| Formula | Symmetry | Case | lab value | Method | Remark | Result |
|---|---|---|---|---|---|---|
| As5 Ga4 In2 P1 | No. 25 | - | - | AM05 | doubtful: the gap is so narrow that the bands may be inverted | directionally averaged hole effective mass (harmonic mean) 0.052 mₑ |
| Al8 Ni3 Pt1 | No. 221 | - | - | HSE | - | aggregate shear-wave velocity V<sub>S</sub> 3.173 km/s; elastic Debye temperature θ<sub>D</sub> 423.9 K |
| Ag2 Bi1 Ga1 Te4 | No. 82 | - | - | HSE | - | atomic volume 34.7 Å^3/atom |
| In3Ga2AsSb4 | R3m | -0.75% uniaxial strain along [0001] | - | r²SCAN | - | strain averaged over the two transverse directions 0.165 % |
| CuAu-ordered CuGaS2 | P-4m2 | - | CuGaS2 (gallite, I-42d): density = 4.35 g/cm³ (calculated from X-ray cell) | r²SCAN | - | ρ 4.415 g cm⁻³; mean nearest-neighbour (NN) spacing 2.288 Å; lattice parameter a 3.717 Å; c-axis length 5.373 Å |
| AgAlSiTe4 | I-4 | - | - | r²SCAN | - | bulk modulus K 32 GPa |
| Au2 Cu1 In1 Pd1 | No. 156 | - | - | GGA-PBEsol | - | enthalpy of formation -0.04 eV/atom |
| C1 Ca1 Ge1 | No. 129 | - | - | r²SCAN | - | ab-plane electron-phonon resistivity at 300 K 41.87 uOhm cm; c-axis ρ<sub>e</sub>-ph at 300 K 31.99 uOhm cm; e-ph coupling constant 0.195; electronic MFP λ<sub>e</sub> (T = 300 K) 11.00 nm |
| Si | Ia-3 | +0.5% biaxial strain in the (110) plane | unstrained Si (diamond, Fd-3m): highest zone-centre phonon = 520.2 cm⁻¹ (single crystal, 298 K, Raman scattering) | r²SCAN | without LO-TO splitting | highest Γ-point phonon frequency 452 cm⁻¹ |
| C3 N1 Nb4 | No. 65 | - | - | HSE03+SOC | - | density of states N(E) averaged over approximately E<sub>F</sub> ± 0.2 eV 0.252 states/eV per atom |
| Li2AgAsS4 | I-42m | - | - | DD-r²SCANH | - | theoretical energy band gap 2.89 eV |
| Al5 Ir4 Rh1 | No. 83 | - | - | GGA-PBEsol | without LO-TO splitting | highest Γ-point phonon frequency 393 cm⁻¹ |
| BaIr2As2 | I4/mmm | - | - | PET-OMat-S (machine-learned potential) | - | bulk modulus K 82 GPa |
| Ba1 Zn1 | No. 166 | - | - | GGA-PBEsol | - | ρ(300 K) 41.4 uOhm cm |
| B6 Si1 | No. 166 | - | B6 Si1 (Pnnm): density = 2.43 g/cm³ (theoretical density) | r²SCAN | - | ρ 2.361 g cm⁻³; mean nearest-neighbour (NN) spacing 1.785 Å; lattice parameter a 6.171 Å; c-axis length 11.90 Å; average distance from the Si site to its 3 nearest neighbors 1.951 Å |
| Ag2CdGeSe2S2 | C2 | - | - | PET-MAD-S 1.6+D3(BJ) (machine-learned potential) | - | atomic volume 24.1 Å^3/atom |
| Mo1 N1 Nb1 | No. 157 | - | - | optB88-vdW | - | enthalpy of formation -0.73 eV/atom |
| Cd4 S1 Se2 Te3 Zn2 | No. 1 | biaxial ε<sub>∥</sub> = +1%, (100) plane | - | GGA-PBEsol | - | min. optical phonon freq. at Γ (imag. as negative) 34.50 cm⁻¹ |
| Si1 Ta1 Ti1 | No. 139 | - | - | MACE-MPA-0 (machine-learned potential) | - | min. optical phonon freq. at Γ (imag. as negative) 93.47 cm⁻¹ |
| In1 Lu1 S2 | No. 194 | - | - | rev-vdW-DF2 | - | theoretical energy band gap 0.64 eV |
| MgZn4SeTe4 | R3m | - | - | PBEsol+U | - | theoretical lowest direct band-gap energy E<sub>dir</sub> 0.964 eV |
| rock salt GaN | No. 225 | uniaxial [001] strain of +1% | unstrained GaN (phase not stated): band gap = 3.5 eV (direct, at low temperature) | sX-LDA | - | theoretical energy band gap 1.54 eV |
| Ca1 Mg1 Pd2 Zn1 | No. 119 | - | - | r²SCAN | - | enthalpy of formation -0.58 eV/atom |
| I1 O6 Pt1 Rb1 | No. 149 | biaxial ε<sub>∥</sub> = -0.8%, (11-20) plane | - | r²SCAN | without LO-TO splitting | highest Γ-point phonon frequency 670 cm⁻¹ |
| F2 H1 K3 | No. 164 | - | - | MS0 | - | enthalpy of formation -1.95 eV/atom |
| A15 Ta | - | - | Ta (Im-3m): band gap = 0 eV (a metal, no gap) | r²SCAN | - | theoretical energy band gap 0.00 eV |
| B2NP | R3m | - | - | GGA-PBEsol | - | atomic volume 8.7 Å^3/atom |
| Cu4 Rh1 Zn1 | No. 216 | - | - | PET-MAD-S 1.6 (machine-learned potential) | - | atomic volume 12.4 Å^3/atom |
| NbO | Pm-3m | at 10 GPa | NbO (Pm-3m) at ambient pressure: a = 4.21 Å (X-ray diffraction), density = 7.3 g/cm³ (X-ray) | r²SCAN | - | lattice parameter a 4.167 Å; ρ 7.496 g cm⁻³; mean nearest-neighbour (NN) spacing 2.084 Å; distance from oxygen to the closest atom in its first coordination shell 2.084 Å; maximum first-shell bond length around oxygen 2.084 Å; relative change in volume ΔV/V<sub>0</sub> -3.503 % |
| Mg3Zn3GeO8 | C2/m | - | - | B3LYP+SOC | - | theoretical energy band gap 4.34 eV |
| Mo1 Nb1 W2 | No. 225 | - | - | PET-MAD-S 1.6 (machine-learned potential) | - | min. optical phonon freq. at Γ (imag. as negative) 144.1 cm⁻¹ |
| HfZrCGe | P-6m2 | - | - | LDA (VWN) | - | density of states N(E) averaged over approximately E<sub>F</sub> ± 0.2 eV 0.362 states/eV per atom |